DFT results

When trigonal Tl2Ga2S3Te (P3m1) (at 1.5 GPa) is calculated with GW (G₀W₀@PBE), the computed Eg is 0.3 eV.

We ran vdW-DF2 on tetragonal TiZn2Ga (P4/mmm) and found that its computed Eg is 0.0 eV.

When trigonal InAl3SbAs3 (P3m1) is calculated with LDA, the computed Eg is 0.5 eV.

When L12 Pd3Sn (Pm-3m) (+1.2% biaxial strain in the (001) plane) is calculated with HSE, the computed Eg is 0.0 eV.

We ran r2SCANh on RbZnP (P63/mmc) and found that its computed Eg is 1.6 eV.

We ran PBE0 on rhombohedral strontium selenide (SrSe) (R3m) (on the lattice of SrS) and found that its computed Eg is 3.6 eV. In experiments on unstrained SrSe (NaCl type, Fm-3m), the band gap is 3.81 eV (single crystal, 2 K, indirect, X conduction band to Γ valence band).

When cubic Mg3CdTe4 (P-43m) is calculated with LDA, the computed Eg is 1.6 eV. As measured, Mg3CdTe4 (alloy, F-43m) has a band gap of 2.8 eV (film).

We ran HLE17 on CaAl2O4 (P21/m) (-0.8% biaxial strain in the (001) plane) and found that its computed Eg is 6.2 eV.

When tetragonal NiSn2 (I4/mcm) is calculated with SG4, the computed Eg is 0.0 eV.

When M'-YTaO4 (P2/c) (-0.5% biaxial strain in the (010) plane) is calculated with HSE, the computed Eg is 5.7 eV. Experimentally, YTaO4 (P2/c) has an optical gap of 5.1 eV (at an unstated temperature, from absorption and luminescence, on a powder).

We ran HSE on monoclinic Cu2ZrSTe2 (C2/m) and found that its computed Eg is 0.8 eV.

When Mg2SiO4 (P-3m1) (+1.5% biaxial strain in the (0001) plane, other dimensions held) is calculated with GW (G₀W₀@r2SCAN), the computed Eg is 7.6 eV. As measured, unstrained Mg2SiO4 (forsterite, Pnma) has a band gap of 8.8 eV.